First-principles data

r2SCAN+U gives tetragonal Fe2MoO6 (#136) a magnetic moment of 0.00 μB per atom.
In experiments on CuInS2 (tetragonal, I-42d), the band gap is 1.5 eV (direct). DFT-HSE06 gives monoclinic CuInS2 (#8) a theoretical band gap of 0.84 eV.
r2SCAN+U gives orthorhombic CrO24Sr7Ta4V4 (#35) a bulk modulus of 164 GPa.
DFT-PBEsol predicts that the (11-22) surface of NaY3CuAu3Si4 (P63/mmc) has a surface energy of 1.20 J/m².
DFT-HSE06 gives rhombohedral Al2S2Si (#166) a theoretical least direct gap of 2.05 eV.
r2SCAN+rVV10 gives a (01-18)-oriented rhombohedral AlMgSbSe surface (#160) a surface energy of 0.66 J/m².
r2SCAN+U predicts that the (010) surface of Ba2MoO5 (Pna21) (against: GaAs) (remark: about 1.0 eV more on a face of like energy) has a semilocal ionisation energy of 4.04 eV and a semilocal electron affinity of 0.87 eV.
Measurements on AsNi (P63/mmc) find a volume of 14.07 Å³/atom (diffraction). DFT-PBEsol gives nickeline (AsNi) (#194) a volume of 13.9 Å³ per atom.